| Compound | Symmetry | Case | experiment | Functional | Remark | Result |
|---|---|---|---|---|---|---|
| Cu4PAs | P4mm | - | - | DFT (LDA) | - | density of states within about 0.2 eV of the Fermi energy 0.322 states/eV per atom |
| Al2NP | R-3m | ε_[1-100] = -0.75%, uniaxial | - | PET-OMat-S (machine-learned potential) | - | strain energy 0.077 meV per atom; uniaxial stress σ (positive in tension) -0.594 GPa |
| CuPbO2 | - | sheet | - | DFT (PBE) | without LO-TO splitting | ω_max(Γ) 497 cm^-1 |
| ZrSiO4 | C2 | - | - | DFT (PBE) | - | hole effective mass m_h* harmonically averaged over directions 1.587 m_e |
| YAgO2 | P63/mmc | - | - | DFT (PBE) | - | crystal density 5.649 g/cc; mean NN distance 2.126 angstrom; cell length a 3.531 angstrom; lattice parameter c 12.45 angstrom; mean Y-site bond distance (CN = 6) 2.290 angstrom |
| trigonal Se | - | - | - | PBE+D3(BJ) | - | CBM effective mass 0.09 m_e |
| SrPbHf2O6 | Pmm2 | at the lattice parameters of BaPbHf2O6 | - | LAK | - | theoretical band-gap energy 3.9 eV |
| Ti3Pt | Pm-3n | - | volume 15.91 Å³/atom (diffraction) | DFT (PBE) | - | average volume per atom 16 Å³ per atom |
| Ni6ZnO8 | P-1 | - | - | PBE+U | - | cell length a 6.499 angstrom; unit cell dimension b 6.505 angstrom; lattice parameter c 6.512 angstrom |
| La2FeAlO6 | R-3 | - | - | DFT (PBE) | - | largest on-site spin moment 3.979 Bohr magnetons |
| Y2Sc2AlN5 | C2/m | - | - | PET-OMAD-S (machine-learned potential) | - | arithmetic mean of the Voigt and Reuss shear moduli 121.3 GPa; E_VRH 295.9 GPa; polycrystalline Poisson's ratio ν (Hill average) 0.220; isotropic aggregate V_P 8.165 km/s; speed of sound (shear waves, polycrystal) 4.894 km/s; elastic Debye temperature θ_D 704.9 K |
| Al2AsSb | R3m | - | - | revPBE+D3(BJ) | - | hole effective mass m_h* harmonically averaged over directions 0.218 m_e; arithmetic mean of the Voigt and Reuss shear moduli 36.18 GPa; E_VRH 91.58 GPa; c11 119.8 GPa; c12 40.12 GPa |